DFT results

r2SCAN shifted to the HSE06 gap + spin-orbit coupling run on BiHg4S2Cl5 in P21 finished: refractive index at 589 nm for light polarized at 7° to a = 2.41, refractive index n along [010] at λ = 589 nm = 2.42, refractive index n for 589 nm light polarised almost normal to the a–b plane = 2.60
r2SCAN+rVV10 shifted to the HSE06 gap run on GdTmH2Cl4 in P-6m2 finished: refractive index at 589 nm (E ⊥ c) = 1.98, refractive index along the c axis at 589 nm = 1.87
r2SCAN shifted to the HSE06 gap run on K2Li14Pb3O14 in Immm finished: refractive index at 589 nm for light polarized along a = 1.91, refractive index n along [010] at λ = 589 nm = 1.87, refractive index along the c axis at 589 nm = 1.87
r2SCAN+rVV10 shifted to the HSE06 gap run on C11H11CdN3O8 in P-1 finished: refractive index at 589 nm for light polarized at 46° to a = 1.57, refractive index at 45° from [001] at a wavelength of 589 nm = 1.89, 589 nm refractive index along an indicatrix axis inclined at 34° to b = 1.93
r2SCAN+rVV10 shifted to the HSE06 gap run on LiAgH2F8 in P-1 finished: refractive index at 589 nm for light polarized at 33° to a = 1.85, 589 nm refractive index along an indicatrix axis inclined at 31° to b = 1.89, refractive index n for 589 nm light polarised almost normal to the a–b plane = 1.95
r2SCAN+rVV10 shifted to the HSE06 gap run on Li2SrBr4 in C2/m finished: refractive index at 25° from [001] at a wavelength of 589 nm = 1.72, refractive index at 589 nm for light polarized at 11° to a = 1.73, refractive index n along [010] at λ = 589 nm = 1.74
r2SCAN+rVV10 shifted to the HSE06 gap run on RbNiPaSe3 in Cmcm finished: refractive index at 589 nm for light polarized along a = 3.56, refractive index n along [010] at λ = 589 nm = 2.88, refractive index along the c axis at 589 nm = 4.20
r2SCAN+U shifted to the HSE06 gap run on LiFeSiO4 in Pc finished: refractive index n along [010] at λ = 589 nm = 1.71, refractive index at 589 nm for light polarized at 4° to a = 1.77, refractive index n for 589 nm light polarised almost normal to the a–b plane = 1.79
r2SCAN+rVV10 shifted to the HSE06 gap run on Ba2GeBi2 in P21/c finished: 589 nm index of refraction with vibration direction approximately normal to (100) = 3.45, refractive index at 4° from [001] at a wavelength of 589 nm = 3.48, refractive index n along [010] at λ = 589 nm = 3.60
r2SCAN shifted to the HSE06 gap run on KAg2Hg2F7 in Imm2 finished: refractive index at 589 nm for light polarized along a = 1.80, refractive index n along [010] at λ = 589 nm = 1.82, refractive index along the c axis at 589 nm = 1.80
r2SCAN shifted to the HSE06 gap run on Cr2ZrO8 in Pmn21 finished: refractive index at 589 nm for light polarized along a = 2.14, refractive index n along [010] at λ = 589 nm = 2.13, refractive index along the c axis at 589 nm = 2.13
r2SCAN+rVV10 shifted to the HSE06 gap run on Ba2CaGa2P4 in C2/m finished: refractive index n along [010] at λ = 589 nm = 3.37, refractive index at 28° from [001] at a wavelength of 589 nm = 3.54, refractive index at 589 nm for light polarized at 48° to a = 3.73
r2SCAN+rVV10 shifted to the HSE06 gap run on In2NpBr4F2 in C2/m finished: refractive index at 48° from [001] at a wavelength of 589 nm = 2.05, refractive index n along [010] at λ = 589 nm = 2.27, refractive index at 589 nm for light polarized at 37° to a = 2.37
r2SCAN shifted to the HSE06 gap run on NaErSi2O6 in C2/c finished: refractive index at 13° from [001] at a wavelength of 589 nm = 1.64, refractive index n along [010] at λ = 589 nm = 1.66, refractive index at 589 nm for light polarized at 30° to a = 1.66
r2SCAN+rVV10 shifted to the HSE06 gap run on K2Tl2P2S6 in C2/m finished: 589 nm index of refraction with vibration direction approximately normal to (100) = 2.28, refractive index at 8° from [001] at a wavelength of 589 nm = 2.34, refractive index n along [010] at λ = 589 nm = 2.46
r2SCAN shifted to the HSE06 gap run on trigonal NaLiSO4 finished: refractive index at 589 nm (E ⊥ c) = 1.53, refractive index along the c axis at 589 nm = 1.54; vs measured: refractive index 1.49 (trigonal 3m, in the basal plane), refractive index 1.495 (powder, at 589 nm, along c, grain immersion in white light)